Computed values

* rhombohedral Ge5SSe2Te2 (R3m, #160): vdW-DF2 volume 30 Å³/atom
* hexagonal BI3 (P63/m, #176), under 4 GPa: HSE06+D3 volume 31 Å³/atom [observed: BI3 (P63/m) at ambient pressure: volume = 38.96 Å³/atom (diffraction)]
* RbScS2O8 (P-3m1): DFT (LDA) volume 15 Å³/atom
* tetragonal YLiS2 (I41/amd, #141): WC volume 20 Å³/atom
* CsKPdO2 (C2/m): DFT (r2SCAN) volume 19 Å³/atom
* rhombohedral AlGaAu3Sb5 (R3m, #160): PET-OMAD-S (machine-learned potential) volume 29 Å³/atom
* orthorhombic GaSc3N4 (Cmmm, #65), ε_biax = -1% in the (010) plane: DFT (r2SCAN) volume 11 Å³/atom
* hexagonal SnInZr4N2 (P-6m2, #187): DFT (r2SCAN) volume 17 Å³/atom
* orthorhombic TiInF5 (Imm2, #44): SevenNet-0 (machine-learned potential) volume 20 Å³/atom
* hexagonal Sn2CGe (P63mc, #186), ε_biax = -3.6% in the (10-10) plane: DFT (LDA) volume 20 Å³/atom
* monoclinic C2HgN2Te2 (P21/c, #14): PET-MAD-S 1.6+D3(BJ) (machine-learned potential) (remark: doubtful: it relaxed to a cell whose proportions differ from the given one's by over 8%) volume 25 Å³/atom
* trigonal Al2Fe7 (P-3m1, #164), under 9 GPa: DFT (r2SCAN) volume 11 Å³/atom
* rhombohedral SrCO3 (R3m, #160), uniaxial [0001] strain of -1.5%: SevenNet-0 (machine-learned potential) volume 13 Å³/atom [observed: unstrained SrCO3 (Pnma): volume = 12.76 Å³/atom (diffraction)]
* tetragonal Cd4Sr2Ba2Si3Ge (I4mm, #107): GAM volume 28 Å³/atom
* tetragonal NbTiY2Ge2 (P-4m2, #115): DFT (r2SCAN) volume 21 Å³/atom
* monoclinic In2AlGaAs2PSb (Pm, #6): hybrid DFT (HSE06) volume 26 Å³/atom
* rhombohedral B2PSb (R3m, #160): AM05 volume 15 Å³/atom
* TiGeSi (C2/c): r2SCAN+SOC volume 15 Å³/atom
* trigonal MoSi5Ge6 (P3m1, #156): HISS volume 21 Å³/atom
* hexagonal NiCoAs (P-62m, #189): AM05 volume 12 Å³/atom
* cubic La3NiO (Pm-3m, #221): DFT (PBEsol) volume 23 Å³/atom
* orthorhombic HgSe (Pmmn, #59): PET-MAD-S 1.6 (machine-learned potential) volume 32 Å³/atom [observed: HgSe (F-43m): volume = 28.07 Å³/atom (diffraction)]
* MnNi3Ga2 (P-3m1), -0.75% biaxial strain in the (0001) plane: r2SCAN+rVV10 volume 12 Å³/atom
* BaAgZn2Ga (Imm2), at 2 GPa: HISS+SOC volume 22 Å³/atom